Q: What does HSE06 give for orthorhombic WO3 (Pbcn, no. 60) (under 8 GPa pressure)?
A: The volume is 12.3 Å3/atom.
When WO3 (P21/c) at ambient pressure is measured, the volume is 13.22 Å³/atom (diffraction).

Q: What does PBEsol+SOC give for MgVS2 (C2/m)?
A: The net spin moment is 0.00 Bohr magnetons per atom.

Task: estimate the PBEsol result for rhombohedral HgKN3O6 (R3, no. 146) (remark: without LO-TO splitting).
Answer: highest-frequency Γ mode without LO–TO splitting 1375 1/cm

Q: What does PBEsol give for orthorhombic La4SiSbSe2 (Imma, no. 74)?
A: The calculated energy gap is 0.00 eV.